## rhombohedral GaIn4P4Sb [R3m]
PET-MAD-S 1.6 (machine-learned potential) results
V/N: 26 Å³ per atom

## monoclinic SnPb3S4 [C2/c], under uniaxial strain of -1% in the [001] direction
r2SCAN results
V/N: 26 Å³ per atom

## tetragonal CuSbN2 [I-42d]
PBEsol results
V/N: 13 Å³ per atom

## trigonal Sn2Co4Ru3 [P-3m1]
PBEsol results
remark: not the ground state
V/N: 13 Å³ per atom

## monoclinic C2H6Zn [P21/c]
r2SCAN+D3(BJ) results
V/N: 9 Å³ per atom
expt.: volume = 10.61 Å³/atom (150 K, diffraction)

## tetragonal AlCr5Si4 [P4/mmm]
PBEsol results
V/N: 12 Å³ per atom

## monoclinic Co7V3 [C2/m]
MEAM (force field) results
V/N: 11 Å³ per atom

## rhombohedral Ga5In2As5Sb2 [R3m]
r2SCAN results
V/N: 26 Å³ per atom

## V2WFe [Fm-3m]
HSE06 results
V/N: 13 Å³ per atom

## monoclinic Cd4Pb2Se3Te3 [Cm], under an applied pressure of 4.5 GPa
PBEsol results
V/N: 28 Å³ per atom

## chalcopyrite GaAgSe2, under an applied pressure of 2 GPa
PBEsol results
V/N: 24 Å³ per atom
expt.: GaAgSe2 (I-42d) at ambient pressure: volume = 24.42 Å³/atom (diffraction)

## tetragonal AlZn2Zr5 [I4/mmm]
r2SCAN results
V/N: 20 Å³ per atom

## SnPb4Se4Te [R3m]
rev-vdW-DF2 results
V/N: 30 Å³ per atom

## orthorhombic Fe6VTi5 [Immm]
SevenNet-l3i5 (machine-learned potential) results
V/N: 13 Å³ per atom

## tetragonal Al2CoIr2FeZr2 [P-4m2]
PBEsol results
V/N: 15 Å³ per atom

## tetragonal PdZrSc2 [P4/mmm], +1% equibiaxial strain in (001)
r2SCAN results
V/N: 21 Å³ per atom